Computed values

compound  space group  system  functional  remark  result  observed
HgZn4S3Se2  R3m  -  PBEsol  -  lattice parameter a 3.916 Å; c-axis length 48.83 Å; calculated density 5.502 g/cm^3; mean NN distance 2.372 Å  -
CrPtS4  P2/m  -  rev-vdW-DF2  -  lattice parameter a 5.005 Å; cell parameter along the b axis 3.497 Å; c-axis length 5.993 Å; calculated density 5.943 g/cm^3; mean NN distance 2.369 Å; angle between the a and c axes of the conventional cell 90.42 deg  -
PbSnO2Se  I4mm  at 3 GPa  PBEsol  -  lattice parameter a 3.693 Å; c-axis length 12.25 Å; calculated density 8.685 g/cm^3; mean NN distance 2.364 Å; shortest Sn–neighbor distance in the first coordination shell 2.133 Å; maximum first-shell Sn–neighbour separation r_max 2.133 Å  -
TaNbP2  P-6m2  +0.75% (0001) biaxial strain  PBEsol  -  lattice parameter a 3.313 Å; c-axis length 6.605 Å; calculated density 8.880 g/cm^3; mean NN distance 2.526 Å; shortest Nb–neighbor distance in the first coordination shell 2.525 Å; maximum first-shell Nb–neighbour separation r_max 2.525 Å  -
triphylite (LiFePO4)  -  -  PBE  not the ground state  lattice parameter a 10.41 Å; cell parameter along the b axis 6.036 Å; c-axis length 4.733 Å; calculated density 3.522 g/cm^3; mean NN distance 1.705 Å; shortest Fe–neighbor distance in the first coordination shell 2.058 Å  a = 4.695, b = 10.319, c = 6.003 Å (olivine, powder, 300 K, Pbnm setting, X-ray diffraction, on the paper's own axes), density 3.58 g/cm³ (triphylite)
Cs2PtC2  P-3m1  -  r²SCAN  -  lattice parameter a 5.703 Å; c-axis length 5.213 Å; calculated density 5.485 g/cm^3; mean NN distance 2.236 Å  a = 5.63, c = 5.229 Å (diffraction)
24R-SiC  R3m  at 4 GPa  PBE  -  lattice parameter a 3.077 Å; c-axis length 60.36 Å; calculated density 3.230 g/cm^3; mean NN distance 1.884 Å; shortest Si–neighbor distance in the first coordination shell 1.883 Å; maximum first-shell Si–neighbour separation r_max 1.891 Å  SiC (21R, R3m) at ambient pressure: a = 3.08, c = 52.89 Å; SiC (carborundum) at ambient pressure: density 3.17 g/cm³
Mo2SeTe3  -  sheet, +0.5% uniaxial strain along a shortest lattice vector  PBE  -  lattice parameter a 3.504 Å; cell parameter along the b axis 6.027 Å; mean NN distance 2.638 Å; vertical distance between the top and bottom atoms 3.683 Å; shortest Te–neighbor distance in the first coordination shell 2.721 Å; maximum first-shell Te–neighbour separation r_max 2.735 Å  -
CuCo2S4  Fd-3m  at 2.5 GPa  PBEsol  -  lattice parameter a 9.272 Å; calculated density 5.160 g/cm^3; mean NN distance 2.207 Å; shortest Co–neighbor distance in the first coordination shell 2.210 Å; maximum first-shell Co–neighbour separation r_max 2.210 Å; relative volume variation -1.772 %  CuCo2S4 (Fd-3m) at ambient pressure: a = 9.463 Å (295 K, powder XRD); CuCo2S4 (carrollite, Fd-3m) at ambient pressure: density 4.85 g/cm³ (mineral, specific gravity)
Al4HfZrC5  R3m  -  r²SCAN  -  lattice parameter a 3.328 Å; c-axis length 40.89 Å; calculated density 5.561 g/cm^3; mean NN distance 2.082 Å; shortest Hf–neighbor distance in the first coordination shell 2.330 Å; maximum first-shell Hf–neighbour separation r_max 2.359 Å  -
ZrTaCN  P3m1  -1.5% (0001) biaxial strain  PBE  -  lattice parameter a 3.095 Å; c-axis length 5.517 Å; calculated density 10.82 g/cm^3; mean NN distance 2.228 Å; shortest Zr–neighbor distance in the first coordination shell 2.272 Å; maximum first-shell Zr–neighbour separation r_max 2.317 Å  -
tetragonal PbTiO3  P4mm  +3% uniaxial strain along [110]  PBE  -  lattice parameter a 3.905 Å; c-axis length 4.582 Å; calculated density 7.205 g/cm^3; mean NN distance 2.001 Å; shortest Ti–neighbor distance in the first coordination shell 1.745 Å; maximum first-shell Ti–neighbour separation r_max 1.745 Å  unstrained PbTiO3 (P4mm): density 7.9 g/cm³ (single crystal); unstrained PbTiO3 (tetragonal, P4mm): a = 3.904, c = 4.151 Å